How well do first-principles methods describe quadruple perovskite TmCu3Fe4O12 (Im-3)?

Volume
- calculated, DFT-r2SCAN: 9.58 Å³/atom
- calculated, r2SCAN+U: 9.92 Å³/atom
- lab: 9.76 Å³/atom (300 K, diffraction)